DFT results

monoclinic Nb2MoN3 (Cm) by PET-OMAD-S (machine-learned potential) → bulk modulus K 311 GPa
tetragonal Ta2SbAsO10 (P-4) by r²SCAN (remark: doubtful: two programs disagree under PBEsol) → extraordinary minus ordinary refractive index 0.032
hexagonal Zr2Ti (P6/mmm) by SOGGA (remark: without LO-TO splitting) → highest Γ-point phonon frequency 179 cm-1
ScY3Ga2N6 (P3m1) by HSE → volume 15.2 Å³ per atom
cubic caesium aluminium hydride (CsAlH4) (F-43m) by LDA → calculated Eg^dir 3.974 eV
ZrTi2B2 (I4/mmm) by rev-vdW-DF2 → calculated bandgap energy 0.00 eV
tetragonal Ga3P2As (I-4m2) by r²SCAN → volume 21.0 Å³ per atom
akimotoite (MgSiO3) (R-3), -0.75% uniaxial strain along [1-100] by r²SCAN (remark: without LO-TO splitting) → highest Γ-point phonon frequency 802 cm-1 [measured: unstrained MgSiO3 (R-3): highest zone-centre phonon = 802 cm⁻¹ (powder, 293 K, Raman spectroscopy)]
3R-tungsten(IV) sulfide (R3m) by r2SCAN+D3(BJ) → lowest optical phonon frequency at Γ (imaginary shown as negative) 300.1 cm-1
Y3Ru2Zn (P4/mmm) by GGA-PBEsol → DOS within ~0.2 eV of EF 0.672 states/eV per atom, VRH shear modulus G 41.22 GPa, E_Hill 108.0 GPa, elastic stiffness c11 173.7 GPa, elastic stiffness c12 64.90 GPa, elastic stiffness c13 63.40 GPa
tetragonal FeLaBaO4 (I4mm) by GGA-PBEsol → DOS within ~0.2 eV of EF 0.297 states/eV per atom, spin polarization ratio near the Fermi energy -70.90 %, maximum spin magnetic moment on a single atom 2.742 μ_B
orthorhombic Ag2GeTe2S (Cmc2_1), at 1 GPa by r²SCAN → longest Ge–X distance (X = first-shell neighbor) 2.537 angstrom, volume change -2.070 %
orthorhombic Hf2GeTiO8 (Cmmm) by N12 → volume 10.9 Å³ per atom
Mg2ZnCdSe4 (Cm) by LDA → volume 25.2 Å³ per atom
Sb2STeSe (P2/m) by r2SCAN+D3(BJ) (remark: doubtful: the gap is so narrow that the bands may be crossed or inverted) → calculated bandgap energy 0.09 eV
orthorhombic PtSiGe (Pmn2_1) by r²SCAN → ΔEf -0.38 eV per atom
Al4NPAs2 (Pm), on the lattice of Ga4NPAs2 by GGA-PBEsol (remark: without LO-TO splitting) → highest Γ-point phonon frequency 606 cm-1
tetragonal AgCu3Au4Sc4 (I4mm) by HISS → volume 17.2 Å³ per atom
triclinic Ca2AsP7 (P1) by r²SCAN → calculated Eg^dir 1.116 eV
tetragonal Hf2GeN4 (I-42d), +2.4% uniaxial strain along [001] by BEEF-vdW → volume 13.1 Å³ per atom
triclinic InTl3H4S4 (P1) by HSE06+D3(BJ) (remark: doubtful: the cell and its end members may not have kept one structure) → mixing enthalpy with respect to P-1 InHS and P-1 TlHS -7.470 meV per atom
cubic Al4N3P (P-43m), +2.25% biaxial strain in the (001) plane by r²SCAN → volume 12.8 Å³ per atom
hexagonal CuSrAs (P6_3/mmc) by HSE → calculated bandgap energy 0.56 eV
hexagonal Al5Cr (P6_322) by r²SCAN (remark: without LO-TO splitting) → highest Γ-point phonon frequency 451 cm-1
alpha-dimagnesium tricarbide, +6.75% shear strain between [001] and [010] by GGA-PBEsol → lowest optical phonon frequency at Γ (imaginary shown as negative) 102.7 cm-1, average electronic part of the relative permittivity 5.641, static refractive index n(0) averaged over directions 2.375
In4NAs2P (P3m1) by PET-MAD-S 1.6 (machine-learned potential) (remark: without LO-TO splitting) → highest Γ-point phonon frequency 516 cm-1
CoPb2 (I4/mcm) by SCAN+rVV10 → volume 20.1 Å³ per atom
orthorhombic Sn2P2TeSe (Imm2) by r²SCAN → density 5.406 g/cc, mean nearest-neighbour (NN) spacing 2.685 angstrom, unit-cell parameter a 3.739 angstrom, lattice constant b 4.906 angstrom, cell parameter along the c axis 16.94 angstrom, avg. NN distance at the Sn site (9 neighbors) 3.150 angstrom
Cd7Se6Te (R3m) by r²SCAN → unit-cell parameter a 4.381 angstrom, cell parameter along the c axis 75.08 angstrom, density 5.543 g/cc, mean nearest-neighbour (NN) spacing 2.665 angstrom
rhombohedral GaTa2C (R3m) by rev-vdW-DF2 → DOS within ~0.2 eV of EF 0.352 states/eV per atom, Fermi velocity averaged over the Fermi surface 5.364 10⁵ m/s
orthorhombic AgCu3Cs4 (Pmm2), -1% biaxial strain in the (001) plane by r²SCAN → lowest optical phonon frequency at Γ (imaginary shown as negative) 14.88 cm-1
monoclinic Al2InP2Sb (Cm), +2.4% uniaxial strain along [100], other dimensions held by r²SCAN → calculated Eg^dir 1.341 eV